Simulation summary

formula  space group  system  experimental value  functional  remark  result
Co1 F6 Pt1  R-3, no. 148  -  -  PBEsol+U  -  largest spin moment on one atom 2.776 μB
Pd2 W1  Immm, no. 71  -  -  GGA-PBEsol  -  volume 14.6 Å³/atom
F3 Li2 Na1  Immm, no. 71  -  -  AM05  -  shear modulus (Hill average) 25.65 GPa; Young's modulus (Hill average) 66.45 GPa; Poisson's ratio (Hill average) 0.295; longitudinal speed of sound in a polycrystal 5.904 km/s; transverse speed of sound in a polycrystal 3.183 km/s
zinc-blende ZnTe  -  under uniaxial strain of +0.5% in the [111] direction  unstrained ZnTe (F-43m): volume 28.22 Å³/atom (diffraction)  PET-OMat-S (machine-learned potential)  -  volume 29.6 Å³/atom
Mo1 Nb2  Cmcm, no. 63  -  -  MACE-MPA-0 (machine-learned potential)  without LO-TO splitting  top optical phonon 241 cm-1
Ta3 Ti1  P4/mmm, no. 123  -  -  GGA-PBEsol  -  volume 17.3 Å³/atom
C1 Ge2 Pb1 Si2  P3m1, no. 156  (11-20) plane strained biaxially by +3%  -  mBEEF  -  volume 21.2 Å³/atom
2H-silicon  -  under uniaxial strain of -1% in the [0001] direction  -  DFT-LDA  -  energy relative to the unstrained cell 1.275 meV/atom; uniaxial stress, positive in tension -2.093 GPa
B2 C8 Hg1 N8  P-3m1, no. 164  -  -  PBEsol+D3(BJ)  -  mean electron mass 1.41 m_e
Ag8 In1  I4/mmm, no. 139  -  -  GGA-PBEsol  -  volume 17.1 Å³/atom
Ag2 Ca3 Ga1  Cmmm, no. 65  -  -  r2SCAN meta-GGA  -  density of states within about 0.2 eV of the Fermi level 0.511 states/eV per atom; Drude plasma energy (mean over directions) 4.395 eV; resistivity times mean free path, ρλ (mean over directions) 17.55 10⁻¹⁶ Ω m²
BiSbS3  Pmn21  -  -  r²SCAN+D3(BJ)  -  lowest optical phonon at the zone centre (negative if imaginary) 18.59 cm⁻¹
F7 H1 Mg1 Sr1 Zn2  Amm2, no. 38  -  -  GGA-PBEsol  -  energy of formation -2.59 eV/atom
Cl6 K2 La1 Rb1  R3, no. 146  under uniaxial strain of +4.5% in the [0001] direction  -  GGA-PBEsol  -  static permittivity 5.6
Ag1 Co2 Ga2  P-3m1, no. 164  -  -  LAK  -  density of states within about 0.2 eV of the Fermi level 0.663 states/eV per atom; spin polarisation near the Fermi level -46.18 %; largest spin moment on one atom 1.671 μB
Ba1 Rh2 Si1  R-3m, no. 166  -  -  GGA-PBEsol  -  density of states within about 0.2 eV of the Fermi level 0.464 states/eV per atom; mean Fermi velocity 4.369 10⁵ m/s; shear modulus (Hill average) 24.69 GPa; Young's modulus (Hill average) 66.43 GPa; elastic constant C11 140.9 GPa; elastic constant C12 55.67 GPa